DFT results

Formula  Space group  System  Theory  Calculated bandgap energy [eV]  lab value
ordered Cd<sub>0.875</sub>Zn<sub>0.125</sub>S  P3m1  -  mBJ  2.76  -
orthorhombic NaOH  -  -  GW (G0W0@LDA)  5.79  -
Cu<sub>5</sub>W  R-3c  -  GGA-PBE  0.00  -
ScTlS<sub>2</sub>  P6<sub>3</sub>/mmc  biaxial ε<sub>∥</sub> = +1%, (0001) plane  RPBE  1.11  unstrained ScTlS2 (P63/mmc): band gap 1.51 eV (optical)
WNbCN  Pmm2  -  rev-vdW-DF2  0.00  -
WZrN<sub>2</sub>  P-6m2  +3% uniaxial deformation along [0001]  GGA-PBEsol  0.00  -
Au<sub>5</sub>Sr  P6/mmm  -  SCAN  0.00  -
HgCaAs  P6<sub>3</sub>/mmc  -  rSCAN  0.00  -